t-hafnium oxide by DFT-PBE => volume 11 Å³/atom [lab value: HfO2 (P21/c): volume = 11.53 Å³/atom (diffraction)]